First-principles data

Sn2S3Se in Pmc21, +1.2% uniaxial strain along [010]
functional: PBE+D3(BJ)
electron effective mass: 0.33 m0

NaCl-type RbBr, under an applied pressure of 4 GPa
functional: r2SCAN meta-GGA
hole eff. mass (directional harmonic avg.): 1.157 m0

B20 CoSi in P213, +0.8% biaxial strain in the (111) plane
functional: B3LYP
calculated bandgap energy: 0.60 eV

body-centered tetragonal Sn in I4/mmm, no. 139
functional: r2SCAN meta-GGA
density of states N(E) averaged over approximately E_F ± 0.2 eV: 0.516 states/eV per atom
Fermi-surface average of v_F: 16.09 10⁵ m/s
stiffness matrix element C11: 55.06 GPa
stiffness matrix element C12: 61.37 GPa
stiffness matrix element C13: 49.00 GPa
stiffness matrix element C33: 52.03 GPa

LiNiSeTe in R3m, at 12 GPa
functional: DFT (PBEsol)
unit cell dimension a: 3.587 Å
theoretical density: 7.207 g cm⁻³
mean nearest-neighbor separation: 2.420 Å
⟨d⟩ from the Li site to its 6 NNs: 2.577 Å

Ca2MgZn3O6 in R3, no. 146, -3% biaxial strain parallel to (0001)
functional: PBE+D3(BJ)
hole eff. mass (directional harmonic avg.): 1.862 m0

NiSi in Pmmn, no. 59, uniaxial [001] strain of -4.5%
functional: r2SCAN meta-GGA
V/N: 11.2 A^3/atom
lab value: unstrained NiSi (Pnma): volume = 12.10 Å³/atom (diffraction)

ilmenite-type LiAsO3 in R-3, no. 148
functional: GW (G₀W₀@PBE)
calculated bandgap energy: 6.07 eV

CoPt2Ni9 in P4/mmm
functional: DFT (PBEsol)
magnetization M: 0.67 μB per atom

Sr2FeNiO6 in Fm-3m, no. 225
functional: DFT (PBEsol)
magnetization M: 0.43 μB per atom
lab value: SrFe0.5Ni0.5O3 (alloy, Pm-3m): saturation moment per atom = 0.36 μB (5 K, SQUID magnetometry)

GeBiSbTe4 in R3m, no. 160, uniaxial [1-100] strain of +0.8%
functional: DFT-LDA
remark: doubtful
density of states N(E) averaged over approximately E_F ± 0.2 eV: 0.236 states/eV per atom

Fe4Ni in Fmmm, no. 69
functional: EAM (force field)
remark: without LO-TO splitting
top zone-centre optical mode: 400 cm-1

Ti8C5 in R-3m, no. 166, +1.5% biaxial strain parallel to (0001)
functional: GFN1-xTB (tight binding)
E_strain: 5.845 meV per atom
average in-plane normal stress (+ tensile, − compressive): 4.978 GPa

γ-brass Cu5Zn8, -0.5% biaxial strain parallel to (001)
functional: DFT (PBE)
V/N: 13.4 A^3/atom
lab value: unstrained Cu5Zn8 (I-43m): volume = 13.46 Å³/atom (diffraction)

BaSrTi2O6 in Cm, no. 8
functional: DFT (PBEsol)
V/N: 12.3 A^3/atom

CrNb3S6 in P6_322, no. 182, +1% biaxial strain parallel to (10-10)
functional: DFT (PBEsol)
spin polarization near the Fermi level: 55.74 %
maximum local spin moment: 2.512 μ_B
average in-plane normal stress (+ tensile, − compressive): 1.957 GPa

fluorite CaF2, -3% biaxial strain parallel to (001)
functional: DFT (PBEsol)
remark: without LO-TO splitting
top zone-centre optical mode: 359 cm-1
lab value: unstrained CaF2 (fluorite, Fm-3m): highest zone-centre phonon = 320 cm⁻¹ (Raman spectroscopy)

B1 CsBr, -4.5% biaxial strain parallel to (001)
functional: r2SCAN meta-GGA
V/N: 45.2 A^3/atom

MoS2, freestanding sheet, uniaxial ΔL/L_0 = -0.8% along the in-plane direction orthogonal to a shortest lattice vector
functional: non-SCC DFTB+LJ (tight binding)
calculated bandgap energy: 1.33 eV

trigonal Se in P3_221, no. 154
functional: r2SCAN+D3(BJ)
remark: doubtful: it includes the strain energy of another functional's geometry
ΔE (vs. P3121 phase): -0.06 meV per atom

Te in C2/m, no. 12
functional: PBE+D2
remark: doubtful
Fermi-surface average of v_F: 8.135 10⁵ m/s

theta-TaN in P-6m2, no. 187
functional: DFT (PBEsol)
remark: without LO-TO splitting
top zone-centre optical mode: 554 cm-1

1T-SnSe2 in P-3m1, no. 164, uniaxial [1-100] strain of +1%
functional: B3PW91
calculated smallest valence-to-conduction band gap at the same k-point: 1.736 eV
lab value: unstrained SnSe2 (CdI2 type, P-3m1): smallest direct gap = 1.62 eV (single crystal, 300 K, forbidden direct transitions, optical absorption edge)

L12 PdAu3 in Pm-3m, no. 221
functional: DFT (PBEsol)
density of states N(E) averaged over approximately E_F ± 0.2 eV: 0.362 states/eV per atom
Fermi-surface average of v_F: 8.821 10⁵ m/s
Hill-averaged shear modulus G_H: 31.57 GPa
Young's modulus (Voigt–Reuss–Hill average): 89.49 GPa
stiffness matrix element C11: 204.4 GPa
stiffness matrix element C12: 168.5 GPa

ordered Cs0.5K0.5Br in P-3m1, no. 164
functional: DFT (PBE)
remark: without LO-TO splitting
top zone-centre optical mode: 116 cm-1

GeGa2Te4, freestanding sheet
functional: DFT (PBEsol)
work function φ: 4.91 eV

In4As3Sb in Pmm2
functional: DFT (PBE)
ΔH_f: -0.21 eV per atom

Ta2WRu9 in P4/mmm, no. 123
functional: DFT (PBEsol)
unit cell dimension a: 3.839 Å
unit-cell edge length c: 11.55 Å
theoretical density: 14.20 g cm⁻³
mean nearest-neighbor separation: 2.698 Å
shortest center-to-vertex distance in the W coordination polyhedron: 2.684 Å
maximum first-shell bond length around tungsten: 2.714 Å

rutile FeF2 in P42/mnm, -1% biaxial strain in the (001) plane
functional: r2SCAN meta-GGA
unit cell dimension a: 4.600 Å
unit-cell edge length c: 3.364 Å
theoretical density: 4.377 g cm⁻³
shortest center-to-vertex distance in the Fe coordination polyhedron: 1.965 Å
maximum first-shell bond length around iron: 2.119 Å
ε_zz (z normal to the (001) plane): 1.025 %
lab value: unstrained FeF2 (rutile, P42/mnm): a = 4.696, c = 3.308 Å (single crystal, 298 K, single-crystal X-ray diffraction), density = 4.28 g/cm³

simple cubic As
functional: AM05
Fermi-surface average of v_F: 16.85 10⁵ m/s

SrSc2PbO6 in R32, no. 155
functional: PW91
remark: doubtful: it includes the strain energy of another functional's geometry
ΔH_f: -2.58 eV per atom

Sr2Mn2O5 in Pbam, no. 55, magnetic ordering: ferromagnetic
functional: r2SCAN meta-GGA
maximum local spin moment: 3.623 μ_B
lab value: Sr2Mn2O5 (Pbam): ordered moment = 3.44 μB (for Mn, at 20 K, by neutron diffraction, on a powder)